First-principles data

Compound  Space group  System  Functional  Remark  Result  measured
AlAsO4  C2221  -3% biaxial strain in the (001) plane, other dimensions held  r²SCAN  -  calculated energy gap 4.9 eV  -
Cr2Ga2Se5  P-3m1, No. 164  -  rVV10  -  K_0 42 GPa  -
PbPd6Bi  P4/mmm  -  r²SCAN  -  heat of formation -0.3 eV per atom  -
IrMn7  Fm-3m, No. 225  -  OFR2  doubtful  volume 11 A^3/atom  -
AgNi2Pt2Ru3  Amm2, No. 38  -  PET-OMat-S (machine-learned potential)  -  volume 14 A^3/atom  -
scheelite NbO4Y  -  4 GPa  r²SCAN  -  a 5.160 Å; unit-cell edge length c 10.85 Å; theoretical density 5.654 g cm⁻³; average distance from each atom to its closest neighbor 1.946 Å; smallest first-neighbour distance of niobium 1.871 Å; maximum distance from Nb to its first-shell neighbors 1.871 Å  NbO4Y (fergusonite, tetragonal, I41/a) at ambient pressure: density 5.7 g/cm³ (natural mineral); NbO4Y (fergusonite-(Y), scheelite type, I41/a) at ambient pressure: a = 5.16, c = 10.89 Å
Pb2SSe  I41/amd, No. 141  -  r²SCAN  -  theoretical density 7.761 g cm⁻³; average distance from each atom to its closest neighbor 2.984 Å; a 6.084 Å; unit-cell edge length c 12.15 Å; average Pb-site bond length (6 nearest neighbors) 3.041 Å  -
LaFBr2  R3m  on the lattice of LaFI2  HSE06+D3  doubtful  m_e* 1.22 m_e  -
InYAl  P-62m  -  r²SCAN  -  heat of formation -0.5 eV per atom  -
Nb  -  [001] axis strained uniaxially by -1%  rev-vdW-DF2  -  N(E) within ~0.2 eV of E_F 1.554 states/eV per atom; mean Fermi velocity ⟨v_F⟩ 5.514 10⁵ m/s; total energy per atom referenced to zero strain 0.756 meV atom⁻¹; uniaxial stress (tension positive) -1.456 GPa  -
Al4Pd2Sc3  P-6, No. 174  -  r²SCAN  -  K_0 106 GPa  -
Cd2GaLiS4  I-42m, No. 121  -  WC  doubtful: it includes the strain energy of another functional's geometry  heat of formation -0.8 eV per atom  -
Zn2Ga2S2Se3  P-3m1  -  DFT-LDA  -  heat of formation -0.6 eV per atom  -
orthorhombic LaO4Ta  -  -  GGA-PBEsol  -  volume 13 A^3/atom  volume 13.72 Å³/atom (diffraction)
In2S  C2/m, No. 12  -  BEEF-vdW  -  N(E) within ~0.2 eV of E_F 0.200 states/eV per atom  -
Cu2GeS3TeZn  P1, No. 1  -  HSE  -  maximum distance from Cu to its first-shell neighbors 2.591 Å  -
BrClSc2Te2  Cm, No. 8  -  rVV10  -  lowest optical-branch frequency at the BZ center (negative for an imaginary mode) 22.83 cm-1  -
CdO6Ta2  P42/mnm, No. 136  same cell size and shape as ZnTa2O6  HSE  -  calculated energy gap 4.5 eV  -
Ge3Sn3Si2  Cm  +1.5% biaxial strain in the (001) plane, other dimensions held  HSE  -  calculated energy gap 0.6 eV  -
GaB2As2Sb  Imm2  +0.5% biaxial strain in the (100) plane  r²SCAN  -  maximum distance from B to its first-shell neighbors 2.310 Å; ε_⊥ (normal to the (100) plane) -0.393 %  -
PbZrF6  Cmme  -  WC  doubtful  m_e* 1.91 m_e  -
MnCu14Sn  P4/mmm  -  PBEsol+DMFT  -  maximum long-time d-shell magnetic moment in the paramagnetic phase 3.583 Bohr magnetons; largest instantaneous d-shell moment m_inst 3.696 Bohr magnetons  -
CdMg2Te4Zn  Pm, No. 6  -  HSE  -  volume 33 A^3/atom  -
NbO8Ti2W  C222, No. 21  -  GGA-PBEsol  -  calculated energy gap 0.0 eV  -
C5RuSe5  C2/c  -  SCAN+rVV10  -  calculated energy gap 1.3 eV  -
4H-CSi  -  under +4.5% shear between [1-100] and [11-20]  LDA (VWN)  -  calculated lowest direct bandgap 3.111 eV  unstrained CSi (cubic, F-43m): smallest direct gap 6.0 eV (300 K)
Ba2SnSe2S2  P21/m  -  vdW-DF-cx  -  calculated lowest direct bandgap 1.915 eV  -
HgO5Zn4  C2/m, No. 12  -  SevenNet-0 (machine-learned potential)  without LO-TO splitting  highest optical phonon frequency at Γ 505 cm-1  -
FePt2  I41/amd, No. 141  ferromagnetic (110) planes stacked antiferromagnetically  rMS-RPBEl  -  N(E) within ~0.4 eV of E_F 0.881 states/eV per atom; largest local magnetic moment (spin contribution) 3.354 Bohr magnetons  -
Au2PbSn3Sr3  P1, No. 1  ordered, space group P1, 50% unlike pairs  HSE  doubtful: it includes the strain energy of another functional's geometry  relative energy vs. the Cm ordering with 33% heteroatomic pairs -5.849 meV atom⁻¹  -
Ga2PbPt2  P63/mmc, No. 194  -  r²SCAN  -  N(E) within ~0.2 eV of E_F 0.333 states/eV per atom  -
Al5As4InP2  P3m1, No. 156  1 GPa  r²SCAN  -  m_e* 0.34 m_e  -